GGA-PBEsol predicts that a neutral Mo vacancy (V$_{\mathrm{Mo}}$) in C14 Be$_2$Mo (supercell size: 36 atoms) (remark: doubtful: the result may have an error that comes from the set-up or the analysis) has an average outward breathing displacement of the defect's nearest neighbours of 0.023 Å.
GGA-PBEsol gives YLuV$_2$O$_8$ (I-4) a CBM effective mass of 2.39 m0.
GGA-PBEsol predicts that Hf3S4 (C2/m) has a unit-cell parameter a of 13.79 Å, a unit-cell parameter b of 3.425 Å, a cell parameter along the c axis of 6.077 Å, a density ρ of 8.322 g/cm3, a mean distance to the closest neighbouring atom of 2.527 Å and a β (conventional cell) of 112.7 deg.
WC gives a (100) slab of Co$_2$NiSi$_6$ (I4/mmm) (7.5 Å slab) a near-Fermi-level density of states (DOS, window half-width ≈ 0.2 eV) of 0.520 states/eV per atom.
rVV10 gives a sheet of Bi3SbTe6 (Cm) (2 layers) (remark: doubtful) a valence band maximum below the vacuum level of 4.99 eV.
r²SCAN gives a (001) slab of titanium(IV) oxide (Pnma) (18.0 Å slab) an electron affinity χ of 3.86 eV. In the lab, TiO2 (rutile, P42/mnm) shows an electron affinity of 4 eV (single crystal, vacuum-reduced n-type, derived using Au work function 4.9 eV, Au Schottky barrier height).
GGA-PBE predicts that a neutral Ag vacancy in AgCuAs2S2 (Pmn21) (24-atom cell, from the pure elements) has a defect formation energy of 0.21 eV.
SevenNet-l3i5 (machine-learned potential) predicts that a neutral P-on-B antisite (P$_{\mathrm{B}}$) (site 2 of 2) in B$_3$AlP$_4$ (P-4m2) (32-atom host supercell, chemical potentials taken from the elemental phases) has a defect formation energy of 0.94 eV.
r2SCAN+rVV10 gives a (001) slab of rhenium monosilicide (P2$_1$3) (9.5 Å slab) (remark: doubtful: it includes the strain energy of another functional's geometry) an E$_{surf}$ of 2.84 J/m^2.
GGA-PBE gives rock salt indium mononitride a mean atomic volume of 13.0 Å³/atom. In experiments on InN (P63mc), the volume is 15.39 Å³/atom (diffraction).
BLYP predicts that ordered Ni$_2$Ge$_{0.5}$Si$_{0.5}$ (Pmn2$_1$) (remark: doubtful: it includes the strain energy of another functional's geometry) has a heat of formation of -0.15 eV atom⁻¹.
PET-OMAD-S (machine-learned potential) predicts that VAuZn$_2$ (P4/mmm) has a mean atomic volume of 14.3 Å³/atom.
PET-OMat-S (machine-learned potential) gives Ni$_3$Cd$_2$Sn$_2$ (C2/m) a mean atomic volume of 18.3 Å³/atom.
r²SCAN gives the neutral O self-interstitial (O$_{\mathrm{i}}$) in rutile germanium oxide (P4$_2$/mnm) (Ge-rich environment, 48 atoms per supercell) a defect formation energy of 6.87 eV.
r2SCAN+D3(BJ) predicts that an atomically thin sheet of MoReS$_4$ (Pm) (2 layers thick) (remark: doubtful: the result may have an error that comes from the set-up or the analysis) has an electron work function of 4.54 eV.
HSE06@PBE predicts that a (0001) slab of beta-trisilicon tetranitride (P6$_3$/m) (5.8 Å slab) has a computed min. direct gap of 3.728 eV. Experimentally, bulk Si3N4 (γ, spinel, Fd-3m) has a band gap of 5.05 eV (direct).
MACE-MPA-0 (machine-learned potential) predicts that a neutral Pb vacancy (V$_{\mathrm{Pb}}$) (site 2 of 2) in Pb$_4$SnS$_2$Se$_3$ (C2/m) (30-atom host supercell, chemical potentials taken from the elemental phases) has a defect formation energy of 1.17 eV.
GGA-PBEsol gives Ta substituting for Zr in Zr2Si (I4/mcm) (6.25% Ta) a near-Fermi-level density of states (DOS, window half-width ≈ 0.4 eV) of 0.530 states/eV per atom.
r²SCAN gives an atomically thin sheet of BiIn$_2$SbTe$_6$ (remark: doubtful) an electron affinity χ of 5.14 eV.
GGA-PBEsol gives Cs$_3$Rb$_2$Br$_2$I$_3$ (I4/mmm) a unit-cell parameter a of 5.191 Å and a cell parameter along the c axis of 36.70 Å.
DFT-LDA predicts that a (11-20) slab of ferroelectric lithium metaniobate (10.4 Å slab) (remark: doubtful: it includes the strain energy of another functional's geometry) has an E$_{surf}$ of 1.48 J/m^2.
GGA-PBEsol gives a (100) slab of In$_2$GaSb$_3$ (Imm2) (6.8 Å slab) a valence band maximum below the vacuum level of 4.61 eV.
PET-OMat-S+D3(BJ) (machine-learned potential) predicts that HfSn$_3$S$_4$Se$_4$ (Pm) (remark: without LO-TO splitting) has a highest-frequency Γ mode without LO–TO splitting of 310 1/cm.
GGA-PBEsol gives a Mn-for-vanadium substitution (Mn$_{\mathrm{V}}$) in VFeN$_2$ (P-4m2) (1 out of 8) a near-Fermi-level density of states (DOS, window half-width ≈ 0.4 eV) of 0.809 states/eV per atom, a spin polarization ratio near the Fermi energy of -0.20 % and a maximum spin magnetic moment on a single atom of 0.069 Bohr magnetons.